compound	space group	case	method	remark	result	expt.
Rh3Ga	#221	-	HSE06	-	density of states N(E) averaged over approximately E_F ± 0.2 eV 0.588 states/eV per atom; Fermi-surface average of v_F 4.719 10⁵ m/s; G_Hill 67.93 GPa; E_Hill 186.3 GPa; stiffness matrix element C11 284.0 GPa; stiffness matrix element C12 219.6 GPa	-
ordered CeMnSi0.25Ge0.75	#107	at a pressure of 15 GPa	PBEsol	-	lowest q = 0 optical phonon frequency ν_opt (minus sign if imaginary) 58.12 cm⁻¹	-
VPtSSe3	Pm	-	HSE06+D3(BJ)	-	ΔE_f -0.68 eV per atom	-
Ba2N	#129	in the Ba2O lattice	PBEsol	doubtful	nearest-neighbor distance averaged over all atoms 2.420 Å; average N-site bond length (5 nearest neighbors) 2.639 Å	-
ZrIrAgIn	#216	-	PBEsol	-	computed band-gap energy 0.00 eV	-
Zr3GeO8	I-42m	-2% biaxial strain in the (110) plane	r²SCAN+D3(BJ)-ATM	-	mean clamped-ion dielectric constant 4.789; orientationally averaged refractive index in the long-wavelength limit 2.188	-
Pt	Fm-3m	+1.5% biaxial strain in the (111) plane	optB86b-vdW	-	cell volume per atom 15.6 Å^3/atom	unstrained Pt (Fm-3m): volume = 15.09 Å³/atom (diffraction)
TiCoIrAl	Pmmm	on the lattice of TiCoNiAl	HSE06	-	computed band-gap energy 0.00 eV	-
CdGaAsSe	#160	-	HSE06	-	computed smallest direct gap 0.939 eV; hole effective mass (harmonic mean over directions) 0.132 m_e	-
MgCdS2	P-4m2	-3.6% biaxial strain in the (001) plane, other dimensions held	PBEsol+D3(BJ)	-	computed band-gap energy 2.45 eV	-
CH4	I-43m	at 1.5 GPa	HSE06+D3	-	computed band-gap energy 9.79 eV	-
Ti3Rh	#225	-	PBEsol	not the ground state	stiffness matrix element C12 120.7 GPa; stiffness matrix element C44 54.85 GPa; maximum local spin moment 0.294 Bohr magnetons; isotropic Poisson ratio (VRH) 0.345; aggregate compressional wave velocity V_P 5.766 km s⁻¹; polycrystalline shear wave velocity 2.804 km s⁻¹	-
MgFe2O3	#12	at a pressure of 4.5 GPa	N12	not the ground state	cell volume per atom 9.0 Å^3/atom	-
Cu2MoBr6	#148	-	TM	-	density of states N(E) averaged over approximately E_F ± 0.2 eV 0.801 states/eV per atom; spin polarization ratio near the Fermi energy 98.98 %; maximum local spin moment 2.263 Bohr magnetons	-
TiAs2S6	#146	biaxially strained by +0.75% in the (0001) plane	r2SCAN	-	computed smallest direct gap 1.672 eV	-
K3ScCl6	#148	-	r2SCAN	-	cell volume per atom 30.4 Å^3/atom	-
GaNbF6	#225	-	HSE06	-	computed smallest direct gap 4.680 eV	-
Y2RhGa3	#8	-	HSE06	doubtful: it includes the strain energy of another functional's geometry	ΔE_f -0.89 eV per atom	-
In3P2Sb	I-4m2	at 1 GPa	PBEsol	-	cell volume per atom 27.8 Å^3/atom	-
GeCu2O4	#70	biaxially strained by +2% in the (110) plane	PBEsol	doubtful: it relaxed to a cell whose proportions differ from the given one's by over 8%; without LO-TO splitting	highest-frequency Γ mode without LO–TO splitting 721 cm⁻¹	-
ScPdSi	#62	-	PBEsol	-	density of states N(E) averaged over approximately E_F ± 0.4 eV 0.640 states/eV per atom; G_Hill 59.29 GPa; E_Hill 155.6 GPa; isotropic Poisson ratio (VRH) 0.312; aggregate compressional wave velocity V_P 5.939 km s⁻¹; polycrystalline shear wave velocity 3.102 km s⁻¹	-
In2Au4PBi	I4/mmm	-	PET-OMat-S (machine-learned potential)	without LO-TO splitting	highest-frequency Γ mode without LO–TO splitting 259 cm⁻¹	-
Ti4CuAg	P4/mmm	-	r2SCAN	-	lowest q = 0 optical phonon frequency ν_opt (minus sign if imaginary) 93.70 cm⁻¹	-
magnetite (Fe3O4)	#227	uniaxial strain ε = -1.5% along [001]	HSE06	-	computed band-gap energy 0.00 eV	-